First-principles data

PBE0@PBE run on ordered ZrSe1.5S0.5, sheet, biaxial in-plane strain ε = +3% (remark: doubtful) finished: VBM depth below vacuum = 6.75 eV
r2SCAN0 run on ordered Cd0.25Zn0.75O (#160) finished: computed VBM–CBM gap = 2.49 eV; vs measured: Cd0.25Zn0.75O (alloy, P63mc): band gap 2.46 eV (film, near-band-edge luminescence)